When InAu2Sb (P4/mmm) is calculated with LDA, the average volume per atom is 22 A^3/atom.
We ran TPSSh on α-AgGaO2 (R-3m) and found that its average volume per atom is 12 A^3/atom. Experiment gives AgGaO2 (Pna21) a volume of 13.59 Å³/atom (293 K, diffraction).
We ran r2SCAN+rVV10 on Zn2MgCl6 (No. 12) and found that its average volume per atom is 21 A^3/atom.
We ran r²SCAN on C7Si (P-4m2) and found that its average volume per atom is 7 A^3/atom.
We ran r²SCAN on InTe-I (under uniaxial strain of +1.6% in the [001] direction) and found that its average volume per atom is 34 A^3/atom. In the lab, unstrained InTe (Fm-3m) shows a volume of 29.22 Å³/atom (diffraction).
We ran PBEsol on Li2RbTlTe2 (No. 99) and found that its average volume per atom is 30 A^3/atom.
When Fe4PtPdNi2 (Cmmm) (at 2.5 GPa) is calculated with LDA, the average volume per atom is 12 A^3/atom.
We ran MACE-MPA-0 (machine-learned potential) on SnCdO2 (No. 122) and found that its average volume per atom is 18 A^3/atom.